We ran GGA-PBEsol on CaSb2O4 [C2/m] and found that its shear modulus (VRH average) is 25.60 GPa, its polycrystalline Young's modulus (Hill) is 64.95 GPa, its isotropic Poisson ratio (VRH) is 0.269, its longitudinal acoustic velocity (polycrystalline average) is 3.969 km s⁻¹, its isotropic aggregate VS is 2.232 km s⁻¹ and its Debye temperature from elastic constants is 293.1 K.

When a (010) slab of Nb-Mo-Ru compound Nb3MoRu2 [Cmmm] (13.4 Å thick film) is calculated with LDA (remark: doubtful: it includes the strain energy of another functional's geometry), the surface formation energy is 2.65 J m-2.

We ran HSE on a (100) slab of Nb-W compound NbW8 [I4/mmm] (4.8 Å thick film) (remark: doubtful: it includes the strain energy of another functional's geometry) and found that its surface formation energy is 4.76 J m-2.

When Mg3Au2In2Ge2 [Cm] is calculated with MACE-MPA-0 (machine-learned potential), the shear modulus (VRH average) is 10.08 GPa, the polycrystalline Young's modulus (Hill) is 28.35 GPa, the highest Γ-point phonon frequency of the simulation cell is 218.0 1/cm, the isotropic Poisson ratio (VRH) is 0.406, the longitudinal acoustic velocity (polycrystalline average) is 2.968 km s⁻¹ and the isotropic aggregate VS is 1.179 km s⁻¹.

When a neutral Ta antisite on the Sn site (site 1 of 2) in tantalum tin sulfide TaSn3S8 [P-3m1] (supercell of 36 atoms) is calculated with LDA, the electronic DOS in a window of about ±0.4 eV centered on the Fermi energy is 0.225 states/eV per atom.

When In5NAs3Sb [Cm] is calculated with HSE, the electronic DOS in a window of about ±0.4 eV centered on the Fermi energy is 0.062 states/eV per atom.

We ran GGA-PBEsol on a (010) slab of Pt-Pd compound Pt5Pd4 [Immm] (4.1 Å thick film) and found that its calculated bandgap is 0.00 eV.

We ran LDA on a nanosheet of β-tellurium(I) iodide (1-layer slab) and found that its conduction-band effective mass is 0.32 m_0.

When a (001) slab of magnesium hafnium nitride MgHf4N5 [I4/m] (8.9 Å thick film) is calculated with PET-OMat-S (machine-learned potential), the surface formation energy is 1.18 J m-2.

We ran GGA-PBEsol on a neutral Ir antisite on the W site in W-Ir compound WIr7 [Fm-3m] (supercell of 32 atoms) and found that its electronic DOS in a window of about ±0.4 eV centered on the Fermi energy is 0.823 states/eV per atom.

We ran r²SCAN on a (001)-oriented slab of iron difluoride (~10 Å thick, outermost F replaced by Cl) and found that its magnetization M is 1.33 μB/atom.

We ran LDA on a neutral vacant Pt site (site 2 of 2) in tin platinum selenide SnPt3Se8 [P-3m1] (supercell of 36 atoms) and found that its electronic DOS in a window of about ±0.4 eV centered on the Fermi energy is 0.343 states/eV per atom.

We ran r²SCAN on the barium bismuth sulfide Ba2Bi2S5 [C2/m] and found that its calculated direct band gap is 1.732 eV.

When the (110) surface of Hf2FeIn [P4/mmm] (6.4 Å film) is calculated with HISS, the electron work function is 4.31 eV.

We ran MS-B86bl on the tantalum molybdenum carbide Ta3MoC4 [Pm-3m] and found that its electronic DOS in a window of about ±0.4 eV centered on the Fermi energy is 0.399 states/eV per atom.

We ran PET-MAD-S 1.6 (machine-learned potential) on an In dopant on a Ga site in Ca-Mg-Ga compound Ca2Mg3Ga [R-3m] (1/4 substitution) and found that its substitution energy E_sub is -0.35 eV.

We ran GGA-PBEsol on a neutral Ba vacancy in Ba2TaO4 [I4/mmm] (35-atom cell) and found that its average outward breathing displacement of the defect's nearest neighbours is 0.108 Å and its maximum host-atom displacement is 0.188 Å.

When MnAl [P4/mmm] is calculated with HSE, the electronic DOS in a window of about ±0.4 eV centered on the Fermi energy is 0.364 states/eV per atom, the spin polarization near EF is -44.99 % and the maximum atom-resolved spin moment is 3.905 μ_B. As measured, MnAl (τ, P4/mmm) has an ordered moment of 1.94 μB (for Mn).

When a Mg dopant on a Ga site (site 1 of 2) in gallium monoselenide [P-6m2] (1/16 substitution) is calculated with HSE06+D3(BJ), the calculated largest gap near EF is 1.248 eV and the calculated E_gap (HOMO-LUMO) is 0.000 eV. Experimentally, undoped GaSe (P-6m2) has a band gap of 2.03 eV (300 K, quoted from Bube 1960).

We ran r²SCAN on the (100) surface of Pd2AuAg2In2 [C2/m] (9.1 Å film) and found that its electronic DOS in a window of about ±0.2 eV centered on the Fermi energy is 0.389 states/eV per atom.

We ran r²SCAN on a neutral vacant O site in radium magnesium molybdenum oxide Ra2MgMoO6 [Fm-3m] (supercell of 30 atoms) and found that its average outward breathing displacement of the defect's nearest neighbours is 0.134 Å and its maximum host-atom displacement is 0.173 Å.

We ran r²SCAN on a neutral Pt antisite on the P site in Sc6PtP2Se3 [P-1] (supercell of 36 atoms) and found that its average outward breathing displacement of the defect's nearest neighbours is 0.042 Å and its maximum host-atom displacement is 0.525 Å.

When a (10-10) slab of iridium palladium telluride IrPd2Te6 [P-31m] (6.2 Å thick film) is calculated with MACE-MPA-0 (machine-learned potential), the surface formation energy is 0.46 J m-2.

We ran r²SCAN on a neutral C interstitial in Ca2Pd3AuSi4 [P-4m2] (30-atom cell, from the pure elements) (remark: doubtful: it includes the strain energy of another functional's geometry) and found that its formation enthalpy is 1.88 eV.

We ran mTASK on Cs3Ag3AsP [R3m] and found that its calculated bandgap is 2.57 eV.

When a Hf dopant on a Ti site (next to 8 Ir and 4 Ti) in Ti-Mn-Ir compound Ti5MnIr6 [P2/m] (1/10 substitution) is calculated with r²SCAN (remark: not the ground state), the lattice parameter a is 4.527 Å, the b-axis length is 5.918 Å, the c is 6.810 Å, the average distance from the impurity site to the 12 nearest atoms is 2.840 Å and the atomic volume change ΔΩ/Ω0 is 1.488 %.

We ran r²SCAN on a La dopant on a vanadium site in scheelite-type scandium orthovanadate (1/8 substitution) and found that its M_tot per cell is 2 μ_B and its maximum atom-resolved spin moment is 0.300 μ_B.

We ran optB88-vdW on Lu substituting for Pt in PtS [P42/mmc] (1 in 16) (remark: doubtful: it includes the strain energy of another functional's geometry) and found that its substitution energy E_sub is -2.78 eV.

We ran LDA on a neutral native C interstitial in Si5C3 [P3m1] (32-atom simulation cell, Si-rich chemical potentials) (remark: doubtful: it includes the strain energy of another functional's geometry) and found that its formation enthalpy is 1.45 eV.

When a sheet of CuO2 [R-3m] (2 layers) is calculated with LDA, the electronic DOS in a window of about ±0.2 eV centered on the Fermi energy is 1.202 states/eV per atom.

We ran PET-OMAD-S (machine-learned potential) on the niobium tungsten boride NbWB [Cmcm] and found that its E_form is -0.54 eV per atom.

When a Ga dopant on an As site in barium tantalum ruthenium arsenide BaTaRuAs2 [I-4m2] (1/10 substitution) is calculated with HSE, the substitution energy E_sub is 1.47 eV.